| Crystal | Symmetry | Case | Method | Remark | Result | measured |
|---|---|---|---|---|---|---|
| YLuH6O6 | P-6 | - | MACE-MPA-0 (machine-learned potential) | - | lowest optical phonon at the zone centre (negative if imaginary) 32.19 cm⁻¹ | - |
| GeBi3SbS7 | P3m1 | - | r2SCAN+rVV10 | doubtful | hole mass (harmonic mean over directions) 0.658 m_e | - |
| Sn$_{6}$O | No. 163 | - | SevenNet-0 (machine-learned potential) | - | formation energy -0.2 eV per atom | - |
| NbSe$_{2}$ | No. 164 | using the NbS$_{2}$ cell parameters | PBE+D3(BJ) | - | elastic constant C13 63.38 GPa; elastic constant C33 187.8 GPa; elastic constant C44 68.49 GPa; Poisson's ratio (Hill average) 0.242 | - |
| face-centered cubic Cu | - | - | PET-OMat-S (machine-learned potential) | - | bulk modulus 145 GPa | bulk modulus = 140 GPa (cold-drawn) |
| InGaPAs | R3m | - | DFT-PBEsol | - | volume 24 Å³ per atom | - |
| HfNbTi$_{2}$O$_{8}$ | No. 3 | - | MACE-MPA-0 (machine-learned potential) | - | bulk modulus 152 GPa | - |
| SnZnO2 | Imma | - | DFT (LDA) | - | theoretical smallest direct gap 1.812 eV | - |
| VSnSe4 | - | sheet, +1% uniaxial strain along a shortest lattice vector | DFT-PBE | - | theoretical band gap 0.0 eV | - |
| SrPtAs | P63/mmc | -3.6% uniaxial strain along [1-100] | PET-OMat-S (machine-learned potential) | - | energy relative to the unstrained cell 7.015 meV/atom; uniaxial stress, positive in tension -2.674 GPa | - |
| ordered In$_{0.75}$Al$_{0.25}$P | No. 8 | - | DFT-PBEsol | - | hole mass (harmonic mean over directions) 0.195 m_e | - |
| Cr$_{3}$SnO | No. 115 | - | DFT-PBE | - | theoretical band gap 0.0 eV | - |
| MoB$_{2}$ | No. 194 | at 16 gigapascals | DFT-PBE | - | volume 9 Å³ per atom | MoB2 (P6/mmm) at ambient pressure: volume = 8.27 Å³/atom (diffraction) |
| MgZnSi$_{2}$O$_{6}$ | No. 8 | uniaxially strained by -1% along [010] | DFT-PBEsol | - | energy relative to the unstrained cell 1.063 meV/atom; uniaxial stress, positive in tension -3.137 GPa | - |
| SnSi$_{2}$C$_{3}$ | No. 119 | - | DFT-PBEsol | - | static dielectric constant 12 | - |
| AuBiSbCl | R3m | at 1 GPa | PET-OMat-S (machine-learned potential) | - | volume 33 Å³ per atom | - |
| HfSn$_{3}$S$_{7}$Se | No. 6 | uniaxially strained by +2% along [100] | PBE+D3(BJ) | - | volume 23 Å³ per atom | - |
| SnHfSSe3 | Pm | - | r2SCAN+D3(BJ) | - | density 6.201 g/cm³; mean distance to the nearest neighbour 2.613 Å; lattice constant a 6.156 Å; lattice constant b 3.733 Å; lattice constant c 6.602 Å; β of the conventional cell 91.97 ° | - |
| Pb$_{2}$ZrNbO$_{6}$ | No. 123 | - | LAK | - | density of states within about 0.2 eV of the Fermi level 0.337 states/eV per atom | - |
| BiSb$_{3}$Te$_{6}$ | No. 12 | - | PET-OMat-S+D3(BJ) (machine-learned potential) | - | shear modulus (Hill average) 15.83 GPa; Young's modulus (Hill average) 40.48 GPa; highest zone-centre vibration of the computed cell 155.1 cm⁻¹; energy relative to the Pm order -0.384 meV/atom; Poisson's ratio (Hill average) 0.279 | BiSb3Te6 (alloy, R-3m): shear modulus = 20 GPa (ultrasonic pulse-echo); Bi0.5Sb1.5Te3 (alloy, R-3m): Young's modulus = 40.1 GPa (polycrystal, mechanically alloyed, spark plasma sintered, nanoindentation), Poisson's ratio = 0.24 (polycrystal, zone melted, parallel to growth direction) |
| VNbO$_{4}$ | No. 119 | - | optB88-vdW | - | density of states within about 0.2 eV of the Fermi level 0.553 states/eV per atom; spin polarisation near the Fermi level 89.25 %; largest spin moment on one atom 1.652 μB | - |
| Ge3Si | P-4m2 | +2% uniaxial strain along [001], other dimensions held | rev-vdW-DF2 | - | theoretical band gap 0.0 eV | - |
| GaP | No. 194 | - | GFN1-xTB (tight binding) | doubtful: it relaxed to a cell whose proportions differ from the given one's by over 8%; without LO-TO splitting | highest zone-center phonon 382 cm⁻¹ | GaP (zincblende, F-43m): highest zone-centre phonon = 365 cm⁻¹ (quoted experimental phonon frequency) |
| Ge3Si3N8 | Imm2 | - | DFT-PBE | - | hole mass (harmonic mean over directions) 0.761 m_e | - |
| ordered Sn$_{0.5}$Si$_{0.5}$O$_{2}$ | No. 65 | under biaxial strain of +1% in the (001) plane | DFT-PBEsol | - | volume 10 Å³ per atom | - |
| HfSnS$_{2}$Se$_{2}$ | - | atomically thin sheet, +1% in-plane uniaxial strain perpendicular to the shortest lattice vector | MS2 | doubtful: the gap is so narrow that the bands may be crossed or inverted | theoretical band gap 0.1 eV | - |
| GeTaVS$_{6}$ | - | atomically thin sheet | DFT-PBE | - | ionization energy 5.7 eV | - |
| PtAs$_{2}$ | No. 164 | relaxed from C2/m | PBE+D3(BJ) | - | density 10.60 g/cm³; mean distance to the nearest neighbour 2.533 Å; lattice constant a 3.573 Å; lattice constant c 4.886 Å; shortest distance from Pt to another atom 2.533 Å | PtAs2 (sperrylite, Pa-3): density = 10.58 g/cm³ (natural crystal) |
| nitratine (NaNO$_{3}$) | No. 167 | - | DFT (r2SCAN) | doubtful | lattice constant c 16.24 Å | a = 5.07, c = 16.829 Å (nitratite) |
| InPS4 | I-4 | +2% uniaxial strain along [100] | DFT-PBE | - | volume 26 Å³ per atom | unstrained InPS4 (I-4): volume = 23.87 Å³/atom (diffraction) |
| 1T-TaSe$_{2}$ | No. 164 | - | PBE+D3(BJ) | - | density 8.928 g/cm³; mean distance to the nearest neighbour 2.596 Å; lattice constant a 3.441 Å; lattice constant c 6.146 Å; mean distance from the Ta site to its 6 nearest neighbours 2.596 Å | density = 8.569 g/cm³ (1T), a = 3.48 Å (CdI2 type) |
| ordered In$_{0.2}$Ga$_{0.8}$Sb | No. 160 | under biaxial strain of +1% in the (0001) plane | DFT-PBEsol | - | energy relative to the unstrained cell 1.789 meV/atom; mean in-plane stress, positive in tension 0.969 GPa | - |